r2SCAN+rVV10 run on LaC9 in P6/mmm finished: mean atomic volume = 11.3 Å^3/atom
DFT-r2SCAN run on triclinic NiV11O18 in P1 finished: mean atomic volume = 9.9 Å^3/atom
r2SCAN+U run on triclinic LiFeB2O5 in P-1 finished: mean atomic volume = 9.3 Å^3/atom
r2SCAN+rVV10 run on Sn2GeO6 in P321 finished: mean atomic volume = 10.9 Å^3/atom
DFT-r2SCAN run on trigonal YInAs2 in P3m1 finished: mean atomic volume = 27.2 Å^3/atom
rev-vdW-DF2 run on SrIrSn2 in Cmcm finished: mean atomic volume = 24.1 Å^3/atom
DFT-r2SCAN run on hexagonal RbAgIn2O4 in P-6m2 finished: mean atomic volume = 15.1 Å^3/atom
DFT-r2SCAN run on cubic LiSc3Zn4 in Im-3m finished: mean atomic volume = 17.9 Å^3/atom
r2SCAN+rVV10 run on orthorhombic RbBr in Cmcm finished: mean atomic volume = 36.5 Å^3/atom [lab value: RbBr (Fm-3m): volume 40.65 Å³/atom (diffraction)]
DFT-r2SCAN run on monoclinic Al8AsP7 in P2/m finished: mean atomic volume = 20.9 Å^3/atom
r2SCAN+rVV10 run on tetragonal CsYTe4 in P4/mcc finished: mean atomic volume = 35.6 Å^3/atom
r2SCAN+rVV10 run on orthorhombic CaPdAs in Pnma finished: mean atomic volume = 19.4 Å^3/atom
DFT-r2SCAN run on tetragonal TaNb in P42/mmc finished: mean atomic volume = 18.5 Å^3/atom
DFT-r2SCAN run on cubic CaGdTl2 in Fm-3m finished: mean atomic volume = 28.2 Å^3/atom
r2SCAN+rVV10 run on tetragonal Zr2Se in P4/nmm finished: mean atomic volume = 21.3 Å^3/atom [lab value: Zr2Se (Pnnm): volume 19.98 Å³/atom (diffraction)]
DFT-r2SCAN run on cubic NiSe2 finished: mean atomic volume = 18.3 Å^3/atom [lab value: volume 17.67 Å³/atom (diffraction)]
DFT-r2SCAN run on orthorhombic Th8Co5Si9 in Amm2 finished: mean atomic volume = 21.1 Å^3/atom
DFT-r2SCAN run on monoclinic Ag2Ni2AsO6 in C2/m finished: mean atomic volume = 12.2 Å^3/atom
DFT-r2SCAN run on trigonal CdZn2Sn3O9 in P3c1 finished: mean atomic volume = 11.7 Å^3/atom
DFT-r2SCAN run on Na9Ir8O24 in R-3 finished: mean atomic volume = 12.4 Å^3/atom
r2SCAN+U+rVV10 run on triclinic CuV2O6 finished: mean atomic volume = 10.7 Å^3/atom
r2SCAN+rVV10 run on monoclinic Cs2BiInS4 in P2/c finished: mean atomic volume = 28.4 Å^3/atom
DFT-PBEsol run on trigonal BaTi30Mo6N39 in P-31m finished: mean atomic volume = 10.0 Å^3/atom
DFT-r2SCAN run on orthorhombic CoAl6 in Cmcm finished: mean atomic volume = 14.7 Å^3/atom